Simulation summary

Crystal  Space group  Case  Method  Volume [Å³ per atom]  experiment
silicon(IV) oxide  C2, #5  -  HISS  15.7  SiO2 (P3121): volume 12.56 Å³/atom (diffraction)
Hf2PbSiO8  Cmm2, #35  -  BEEF-vdW  11.9  -
Sn4PbSe5  I4/m, #87  at 4 GPa  MACE-MPA-0 (machine-learned potential)  26.2  -
Ga5NAs4  I-4m2, #119  -  DFT (PBEsol)  20.0  -
CaCuPtSi2  I-4m2, #119  -1.2% (001) biaxial strain  HSEsol  16.2  -
La2PtMgN  P4/mmm, #123  -  PET-OMat-S (machine-learned potential)  21.6  -
MoW2N6  C222, #21  at 1 GPa  optB88-vdW  20.8  -
HfNb2Si2C5  R3m, #160  -  PET-OMat-S (machine-learned potential)  13.2  -
Sr2Ir2InSi  P4mm, #99  -  HSE06 hybrid DFT  24.4  -
SrCu  R-3m  -  vdW-DF3-opt2  29.8  -
SrCaPt3Zn  R3m, #160  at 5 GPa  revTPSS  18.1  -
V2B3  Cmcm  -1% biaxial strain in the (001) plane  HSE06 hybrid DFT  8.0  unstrained V2B3 (Cmcm): volume 8.41 Å³/atom (diffraction)
Bi3SbS4F4  Pm  -  rVV10  19.5  -
MgRh2B2  I4/mmm  -  MACE-MPA-0 (machine-learned potential)  11.8  -
W2TiSiC4  P3m1  -1% biaxial strain in the (0001) plane  r2SCAN meta-GGA  12.1  -
ZrSnNi4  F-43m, #216  at 2.5 GPa  HSE06 hybrid DFT  13.3  -